Computed values

1. 3C-metallic silver: r²SCAN+rVV10 volume 16.9 Å³ per atom [lab value: volume = 16.87 Å³/atom (diffraction)]
2. Au3GaAl8 [R3m]: r2SCAN meta-GGA shear modulus 40 GPa, Young's modulus 107 GPa
3. (010)-oriented orthorhombic LaO₃ surface [Cmcm]: r2SCAN meta-GGA surface energy 0.32 J/m²
4. NiMnF4 [P21/c]: r²SCAN+U theoretical band gap 3.19 eV
5. tetragonal GaZnIO₆ [P4₂nm]: r²SCAN+rVV10 volume 10.5 Å³ per atom
6. rhombohedral CuLi₄NaAs₂ [R3̄m]: r2SCAN meta-GGA theoretical band gap 0.29 eV
7. triclinic Hf₇N₈ [P1̄]: r2SCAN meta-GGA density 12.39 g/cm³, energy above competing phases -5 meV/atom, cohesive energy 7.43 eV/atom, states at Fermi level 0.20 per eV per atom
8. Ta27Re26 [Pm-3m], no spin: r2SCAN meta-GGA formation energy -0.46 eV per atom
9. tetragonal BiYO₄ [I4₁/amd]: r2SCAN meta-GGA density 6.43 g/cm³, energy above competing phases 196 meV/atom, cohesive energy 4.95 eV/atom
10. Zn2GaPN4 [P21]: HSE06 hybrid DFT theoretical least direct gap 4.17 eV, theoretical band gap with spin-orbit coupling 3.93 eV
11. GaSi6P [R3m]: HSE06 hybrid DFT theoretical least direct gap 0.56 eV, theoretical band gap with spin-orbit coupling 0.53 eV
12. orthorhombic Pt₃Si [Immm]: r2SCAN meta-GGA net magnetic moment 0.00 μB per atom
13. K3SnPo3 [P21/c]: r²SCAN+rVV10 net magnetic moment 0.00 μB per atom
14. β-Bi₂Rh: optB86b-vdW net magnetic moment 0.00 μB per atom
15. BaZrSb [P4/nmm]: r2SCAN meta-GGA (remark: the magnetic order is undecided) net magnetic moment 0.00 μB per atom
16. rhombohedral MoKO₂ [R3̄m]: r²SCAN+U largest atomic moment 1.78 μB, magnetisation 0.00 T, lead of parallel spins over the best other order -61 meV per magnetic atom